Calculated properties

- PbMg2Se2Te (P3m1): SCAN theoretical smallest direct gap 1.833 eV
- S (C2/c), +0.75% biaxial strain in the (100) plane: vdW-DF-C09 theoretical smallest direct gap 2.263 eV
- Na2O (P42/mnm): DFT-r2SCAN theoretical smallest direct gap 1.565 eV
- Ta2O5 (C2/m), +2.4% uniaxial strain along [001]: GW (G0W0@HSE06) theoretical smallest direct gap 5.809 eV; vs experimental value: unstrained Ta2O5 (Amm2): band gap 4.0 eV (powder, diffuse reflectance)
- LiNbRhIn (F-43m): r2SCAN0 theoretical smallest direct gap 2.251 eV
- BaZrPb2O6 (P4mm): WC theoretical smallest direct gap 1.433 eV
- P2S3 (P21/m): HSE06+D3(BJ) theoretical smallest direct gap 0.296 eV, hole mass (harmonic mean over directions) 0.041 m_e
- MgB2GeO6 (R-3): DFT-HSE06 theoretical smallest direct gap 6.835 eV, median energy of the optical transitions 14.43 eV
- WMoS3Te, sheet, +3.2% biaxial strain in its plane: DFT-r2SCAN theoretical smallest direct gap 1.268 eV
- Mg3Hg4Se2Te5 (R3m), at 2 GPa: DFT-HSE06 theoretical smallest direct gap 0.664 eV
- rhombohedral BiAlO3 (R3c), +2.4% strain along the [11-20] axis, no transverse cell relaxation: DSH theoretical smallest direct gap 4.938 eV
- Pb2Sn2HgS5 (Cm), (001) biaxial strain, ε∥ = +1.5%, ε⊥ = 0: HSEsol theoretical smallest direct gap 1.062 eV
- Pd2TeSeS2 (P1), +1% (001) biaxial strain: DFT-HSE06 theoretical smallest direct gap 1.291 eV
- K3AlP2 (C2/c): DD-RSH-CAM theoretical smallest direct gap 2.689 eV
- C10H6Se2 (P-1), (001) biaxial strain, ε∥ = +2%, ε⊥ = 0: PBEsol+D3 theoretical smallest direct gap 2.509 eV
- PtSiS (Pca21): DFT (LDA) theoretical smallest direct gap 1.682 eV
- ordered GeSe0.5Te0.5 (Pmn21): DFT-PBEsol theoretical smallest direct gap 0.580 eV
- Na3Sc3Ga2N6 (P-6), (0001) biaxial strain, ε∥ = +1.6%, ε⊥ = 0: DFT-r2SCAN theoretical smallest direct gap 0.462 eV
- Ca5P8 (C2/m), +2% biaxial strain in the (001) plane, other dimensions held: DSH theoretical smallest direct gap 2.096 eV
- CS2 (P42/mnm), +1.5% (001) biaxial strain: r2SCAN+D3(BJ) theoretical smallest direct gap 3.235 eV
- zinc blende MgSe: WC theoretical smallest direct gap 2.466 eV; vs experimental value: band gap 4.05 eV (zinc blende, 300 K)
- Nb2Se5 (Pmmn): r2SCAN+rVV10 theoretical smallest direct gap 0.758 eV
- cubic CdSe (F-43m), +1.6% (110) biaxial strain: WC theoretical smallest direct gap 0.296 eV; vs experimental value: unstrained CdSe (zincblende, F-43m): band gap 1.67 eV
- LiBaCoH6 (F-43m): M05 theoretical smallest direct gap 4.819 eV